Calculations on InGaAlP3 in P3m1 (+3% biaxial strain in the (0001) plane, other dimensions held) with GGA-PBEsol (remark: doubtful) yield a relative permittivity εr (electronic contribution, averaged over directions) of 10.62.
Calculations on zinc-blende ZnSe in No. 216 (+1% biaxial strain parallel to (001), zero out-of-plane strain) with GGA-PBEsol (remark: doubtful) yield a relative permittivity εr (electronic contribution, averaged over directions) of 7.556 and a zero-frequency electronic refractive index (directional average) of 2.749. Experiment gives unstrained ZnSe (F-43m) a refractive index of 2.42 (infrared). Experiment gives unstrained ZnSe (cubic, F-43m) an electronic permittivity of 5.9.
With GGA-PBE, we obtain for Zr₂N₂O in No. 139 a relative permittivity εr (electronic contribution, averaged over directions) of 5.845 and a zero-frequency electronic refractive index (directional average) of 2.418.
Calculations on LiTl2InF6 in Fm-3m (+2% uniaxial strain along [001], other dimensions held) with r²SCAN yield a relative permittivity εr (electronic contribution, averaged over directions) of 2.904, a zero-frequency electronic refractive index (directional average) of 1.704 and a birefringence Δn (ne − no) of -0.003.
Calculations on vacancy-ordered double perovskite Cs₂HfI₆ (ε_biax = +2% in the (110) plane) with GGA-PBEsol yield a relative permittivity εr (electronic contribution, averaged over directions) of 4.329 and a zero-frequency electronic refractive index (directional average) of 2.081.
With GGA-PBEsol, we obtain for rock-salt RbBr in No. 225 a relative permittivity εr (electronic contribution, averaged over directions) of 2.607, a zero-frequency electronic refractive index (directional average) of 1.615 and a birefringence Δn (ne − no) of 0.000. Experimentally, it has an electronic permittivity of 2.33 (NaCl structure, square of refractive index) and a refractive index of 1.553 (single crystal, at 589 nm, 298 K).
Calculations on Cs₂O in No. 166 (ε_biax = -1% in the (0001) plane) with GGA-PBE (remark: doubtful) yield a relative permittivity εr (electronic contribution, averaged over directions) of 4.650.
Calculations on HgZn₃S₄ in No. 6 (pressurized to 3 GPa) with GGA-PBEsol (remark: doubtful) yield a relative permittivity εr (electronic contribution, averaged over directions) of 6.828 and a zero-frequency electronic refractive index (directional average) of 2.613.
Calculations on cubic SrSnO₃ (under uniaxial strain of -1% in the [001] direction) with GGA-PBEsol yield a relative permittivity εr (electronic contribution, averaged over directions) of 4.480 and a zero-frequency electronic refractive index (directional average) of 2.117.
With GGA-PBEsol, we obtain for layered hexagonal AlN in No. 194 (under uniaxial strain of +2.4% in the [0001] direction) a relative permittivity εr (electronic contribution, averaged over directions) of 4.711, a zero-frequency electronic refractive index (directional average) of 2.170 and a birefringence Δn (ne − no) of 0.146. Experiment gives unstrained AlN (P63mc) an electronic permittivity of 4.6 and a refractive index of 2.15 (infrared).
Calculations on fluorite CaF₂ (ε_biax = +1.2% in the (001) plane) with GGA-PBE yield a relative permittivity εr (electronic contribution, averaged over directions) of 2.286. In experiments on unstrained CaF2 (Fm-3m), the electronic permittivity is 2.04.
Calculations on rock-salt MgS in Fm-3m with PBE+D3 yield a relative permittivity εr (electronic contribution, averaged over directions) of 5.422, a zero-frequency electronic refractive index (directional average) of 2.329 and a birefringence Δn (ne − no) of 0.000. Measurements on MgS (Fm-3m) find an electronic permittivity of 5.11 (rock-salt) and a refractive index of 2.268 (at 589 nm, 298 K).
With DFT-LDA, we obtain for MgO in Fm-3m a relative permittivity εr (electronic contribution, averaged over directions) of 3.212, a zero-frequency electronic refractive index (directional average) of 1.792 and a birefringence Δn (ne − no) of 0.000. Experimentally, it has an electronic permittivity of 2.95 (rocksalt, single crystal, 295 K, infrared reflectance) and a refractive index of 1.74 (periclase, visible light).
With GGA-PBE, we obtain for InAl₃As₄ in No. 215 (under uniaxial strain of +0.75% in the [001] direction) (remark: doubtful) a relative permittivity εr (electronic contribution, averaged over directions) of 10.86 and a zero-frequency electronic refractive index (directional average) of 3.295.
With GGA-PBEsol, we obtain for CdZn₂S₂Se in No. 119 (under uniaxial strain of +2% in the [100] direction) (remark: doubtful) a relative permittivity εr (electronic contribution, averaged over directions) of 6.707 and a zero-frequency electronic refractive index (directional average) of 2.590.
Calculations on Sr₂ZrTiO₆ in No. 87 (under uniaxial strain of -1% in the [001] direction) with r2SCAN+D3(BJ)-ATM yield a relative permittivity εr (electronic contribution, averaged over directions) of 4.833, a zero-frequency electronic refractive index (directional average) of 2.198 and a birefringence Δn (ne − no) of 0.022.
Calculations on Ba₂ScTaO₆ in No. 123 (under uniaxial strain of +1% in the [100] direction) with GGA-PBEsol (remark: doubtful) yield a relative permittivity εr (electronic contribution, averaged over directions) of 5.165 and a zero-frequency electronic refractive index (directional average) of 2.273.
With GGA-PBEsol, we obtain for InY₂AlN₄ in No. 156 (remark: doubtful) a relative permittivity εr (electronic contribution, averaged over directions) of 6.965.
With PBE+D3(BJ), we obtain for alpha-cristobalite SiO2 in P41212 a relative permittivity εr (electronic contribution, averaged over directions) of 2.245. As measured, SiO2 (P41212) has an electronic permittivity of 2.2 (along c).
Calculations on HgClI in No. 115 with PBE+D3(BJ) (remark: doubtful) yield a relative permittivity εr (electronic contribution, averaged over directions) of 6.076.
With GGA-PBEsol, we obtain for CdBeSSe in No. 156 (remark: doubtful) a relative permittivity εr (electronic contribution, averaged over directions) of 6.732 and a zero-frequency electronic refractive index (directional average) of 2.595.
With GGA-PBEsol, we obtain for anatase TiO₂ (under uniaxial strain of -2.25% in the [001] direction) a relative permittivity εr (electronic contribution, averaged over directions) of 6.746, a zero-frequency electronic refractive index (directional average) of 2.597 and a birefringence Δn (ne − no) of -0.103. Experimentally, unstrained TiO2 (anatase, I41/amd) has an electronic permittivity of 6.25 (at 600 nm), a refractive index of 2.554 (at 589 nm) and a size of the birefringence of 0.073 (at 589 nm, uniaxial negative).
With PBE+D3(BJ), we obtain for Mo₂Se₃Te in No. 156 (ε_biax = +1.2% in the (0001) plane) (remark: doubtful) a relative permittivity εr (electronic contribution, averaged over directions) of 15.71 and a zero-frequency electronic refractive index (directional average) of 3.963.
Calculations on MgCd₂SeTe₂ in No. 156 (under uniaxial strain of -2.4% in the [1-100] direction) with GGA-PBEsol (remark: doubtful) yield a relative permittivity εr (electronic contribution, averaged over directions) of 7.548 and a zero-frequency electronic refractive index (directional average) of 2.747.